Calculated properties

Q: What does GGA-PBE give for the (001) face of naquite (FeSi) (t_film = 6.6 Å) (remark: doubtful)?
A: The calculated band-gap energy is 0.00 eV.
Experiment gives bulk FeSi (P213) a band gap of 0.06 eV (electrical transport).

Q: What does HSE06@PBE give for GaAl2Sb3(010) (space group Imm2) (t_film = 19.6 Å)?
A: The calculated direct band gap is 1.617 eV.

Q: What does HSE06 hybrid DFT give for a sheet of TiPI (space group P3m1) (2-layer-thick film) (remark: doubtful: the step to a band edge, which was taken from another method's bands, may not hold here)?
A: The ionization energy is 4.01 eV.

Task: estimate the MACE-MPA-0+D3(BJ) (machine-learned potential) result for TiO2-II(100) (space group Pbcn) (t_film = 6.8 Å).
Answer: specific surface energy 1.47 J m-2
Measurements on TiO2 (rutile, P42/mnm) find a mean surface energy of 2.2 J/m² (calorimetry).

Task: estimate the GGA-PBE result for PtNiAl3 (space group P3m1).
Answer: elastic stiffness constant C33 293.5 GPa and elastic stiffness constant C44 76.86 GPa

Task: estimate the GGA-PBEsol result for Li2GaAlO4(010) (space group C2/m) (t_film = 7.1 Å).
Answer: ionization energy 5.84 eV

Task: estimate the GGA-PBE result for a (110) film of NiPt (around 8 Å thick, {100} surface in the parent cubic setting, substitutional Cu on the outermost Pt sites).
Answer: mean nearest-neighbor separation 2.508 Å, distance between the outermost atomic planes 5.482 Å and distance from a substituent to the closest unsubstituted atom of the slab 2.539 Å

Q: What does PET-OMAD-S+D3(BJ) (machine-learned potential) give for a sheet of Ga6Te3SeS2 (remark: doubtful: the cell and its end members may not have kept one structure)?
A: The mixing enthalpy ΔH_mix with respect to Ga2TeSe and Ga2TeS in the same 2D structure is -1.873 meV atom⁻¹.

Task: estimate the DFT-LDA result for Al incorporated on the Zn sublattice (site 2 of 2) in MgHg3Zn2O6 (space group P3m1) (1 out of 6) (remark: doubtful: it includes the strain energy of another functional's geometry).
Answer: substitutional energy -4.26 eV

Task: estimate the GGA-PBE result for WAl4(110) (space group I4/m) (t_film = 13.9 Å).
Answer: electronic DOS in a window of about ±0.2 eV centered on the Fermi energy 0.586 states/eV per atom

Q: What does GGA-PBEsol give for MgCdSTe(11-20) (space group P3m1) (t_film = 8.6 Å)?
A: The ionization energy is 5.85 eV.

Task: estimate the GGA-PBE result for the (110) surface of fcc Ca (space group Fm-3m) (9.6 Å film).
Answer: electronic DOS in a window of about ±0.2 eV centered on the Fermi energy 1.379 states/eV per atom